Simulation summary

r2SCAN predicts that Y3RuO6 [R-3] has a phonon MFP at 50% of cumulative κL at room temperature from the Boltzmann transport equation with r2SCAN of 71.8 nm and a r2SCAN BTE 4ph share of heat-carrying phonon scattering at room temperature of 3.2 %.

derived from first-order quasi-harmonic phonons in HSE06 (with r²SCAN's k-mesh correction) gives MgHgTe2 [R3m] a thermoelastic relaxation strength at room temperature (HSE06) of 4.09 parts per thousand.

HSEsol predicts that Hf(CN2)2 (hafnium carbodiimide) [Pbcn] has a calculated min. direct gap of 3.73 eV, a mass per unit volume of 3.78 g/cc and a ΔE vs. competing phases of 49 meV per atom.

r2SCAN predicts that CrB-type scandium monosilicide has a majority-minus-minority spin polarisation of the current of 0.00 %, an ωp,min over all directions of 2.37 eV, a highest Drude plasma frequency along any direction of 5.92 eV, a ρ0λ of 14.9 10⁻¹⁶ Ω m², a resistivity–mean free path product along the most favorable axis of 7.0 10⁻¹⁶ Ω m² and a resistivity × electron MFP, worst axis of 41.7 10⁻¹⁶ Ω m².

r2SCAN gives the Lu3Al(10-13) surface [P6_3/mmc] an E_vac − EF of 3.41 eV.

a photodiode's simulation (drift-diffusion, with HSE06's gap and carriers and r²SCAN+rVV10's spectrum) gives YInSe3 [R3m] an efficiency-bandwidth product of 0.00 GHz and a QE (λ = 980 nm) of 0.00 %.

r2SCAN predicts that Ba2Ru3O10 [C2/m] has a net magnetic moment μ of 0.01 Bohr magnetons per atom.

Boltzmann equation in r²SCAN+U gives monoclinic Gd2MoO6 a κC/(κP + κC) at room temperature (r2SCAN+U phonon BTE) of 20.00 % and a mean relative phonon linewidth at room temperature (r2SCAN+U) of 2.4 %.

r2SCAN predicts that chalcopyrite zinc tin phosphide [I-42d] has a r2SCAN high-frequency relative permittivity of 10.52. Experiment gives it an electronic permittivity of 8.08 (chalcopyrite, 300 K).

r2SCAN predicts that Zn3Al2S6 [C2] has a bulk elastic modulus of 61 GPa.

HSE06, on the structure from r²SCAN, of the electrons alone, at long wavelengths predicts that ZrVO4 [P2/c] has a birefringence Δn of 0.160 and a refractive index n of 2.352.

HSE06 predicts that ZrSn2O6 [P-31m] has a calculated min. direct gap of 5.02 eV and a calculated fundamental gap including spin–orbit effects of 5.02 eV.

r2SCAN predicts that Pd6AlSe2 [I-4m2] has a heat of formation of -0.43 eV atom⁻¹.

Boltzmann equation in the hybrid HSE06 gives calcite-type scandium borate [R-3c] (temperature: 300) a direction-averaged lattice thermal conductivity κ_lat at room temperature from the HSE06 phonon BTE of 18.42 W/m·K, a lattice thermal conductivity along the least conductive direction at room temperature (BTE, HSE06) of 17.70 W/m·K, a ratio of maximum to minimum directional lattice thermal conductivity at room temperature from the Boltzmann transport equation with HSE06 of 1.06, a HSE06-BTE average phonon linewidth normalized by frequency at room temperature of 1.07 % and a wave-like tunneling fraction of κL at room temperature from the Boltzmann transport equation with HSE06 of 2.18 %. Measurements on ScBO3 (R-3c) find a thermal conductivity of 23 W/(m K) (along c, 300 K, absolute steady-state longitudinal heat flow).

r2SCAN predicts that Sm2InGe2 [P4/mbm] has a ρ(300 K) of 51.1 micro-ohm cm.

r2SCAN gives InTaS2 [P-6m2] a shear modulus of 32 GPa and a tensile modulus of 81 GPa.

r²SCAN+rVV10 predicts that NdNiCl [P-3m1] has a lattice thermal conductivity along the a axis at room temperature from the Boltzmann transport equation with r2SCAN of 6.06 W/m·K, a lattice thermal conductivity along the b axis at room temperature (BTE, r2SCAN) of 6.06 W/m·K, a lattice thermal conductivity κL in the c direction at room temperature from the phonon BTE with the r2SCAN functional of 0.87 W/m·K, a phonon MFP at 50% of cumulative κL at room temperature from the Boltzmann transport equation with r2SCAN of 29.7 nm, a mean κ_lat at room temperature with no phonon–isotope scattering (r2SCAN phonon BTE) of 4.41 W/m·K and a r2SCAN BTE 4ph share of heat-carrying phonon scattering at room temperature of 5.0 %.

r2SCAN gives scheelite holmium orthovanadate a heat of formation of -3.30 eV atom⁻¹.

r2SCAN predicts that brizziite (sodium antimonate) has a shear modulus of 42 GPa and a tensile modulus of 108 GPa.

r2SCAN gives Tc2MnSi [Fm-3m] a shear modulus of 131 GPa and a tensile modulus of 337 GPa.

r²SCAN+DMFT at 600 K with no U on the anions, paramagnetic, from the conductivity under 0.5 eV gives Ti8O2N3 [R-3m] (double counting: following, bands: r2scan, kelvin: 600, wavelength: 5000) an effective plasma frequency ωp from the DMFT optical spectral weight below 0.5 eV of 4.08 eV.

Boltzmann equation in r²SCAN gives SrMg5O6 [C2/m] a ratio of coherence conductivity κc to total lattice thermal conductivity κL at room temperature (BTE with the r2SCAN functional) of 20.86 %, an anisotropy factor κ_lat(max)/κ_lat(min) at room temperature from the BTE with the r2SCAN meta-GGA of 1.61, a lattice thermal conductivity along the least conductive direction at room temperature (BTE, r2SCAN) of 2.76 W/m·K, a r2SCAN average phonon linewidth-to-frequency ratio at room temperature of 4.4 % and a κl,avg at room temperature (r²SCAN) of 3.62 W/m·K.

r2SCAN predicts that LiNbO3-type MgTiO3 [R3c] has a r2SCAN Boltzmann-transport lattice thermal conductivity κl along the best-conducting direction at room temperature of 12.72 W/m·K.

r2SCAN predicts that the Pd4InGe(114) surface [Pnma] has a specific surface energy of 1.18 J/m^2.

Meep, on r²SCAN with the gap of HSE06 predicts that Gd3Si2O8Br [Ima2] has a 193 nm extinction ratio as a wire-grid polarizer of 1.6 dB and a pass-axis transmittance of the wire grid at 193 nm of 88 %.

r²SCAN+rVV10 gives LaRhS3 [Pnma] a bulk elastic modulus of 104 GPa.

r²SCAN+rVV10 predicts that the Rb2Zn3SiP4(010) surface [C222] has a specific surface energy of 0.43 J/m^2.

r2SCAN predicts that the (11-1) surface of Fe3Ga4 [C2/m] has an E_vac − EF of 4.10 eV.

r²SCAN, from the optical spectrum gives Sr2AgIn3 [Cm] a plasma frequency of the conduction electrons of 3.44 eV.

r2SCAN gives In3GaO6 [Ia-3] a bulk elastic modulus of 177 GPa.

r²SCAN+U predicts that SrCoRuO5 [P2_1/c] (temperature: 300) has a r2SCAN+U BTE 4ph share of heat-carrying phonon scattering at room temperature of 3.4 % and a MFP above which phonons contribute half of κL at room temperature from the Boltzmann transport equation with r²SCAN+U of 30.7 nm.

r²SCAN+rVV10 gives alpha-Mg2V2O7 [P21/c] a bulk elastic modulus of 103 GPa.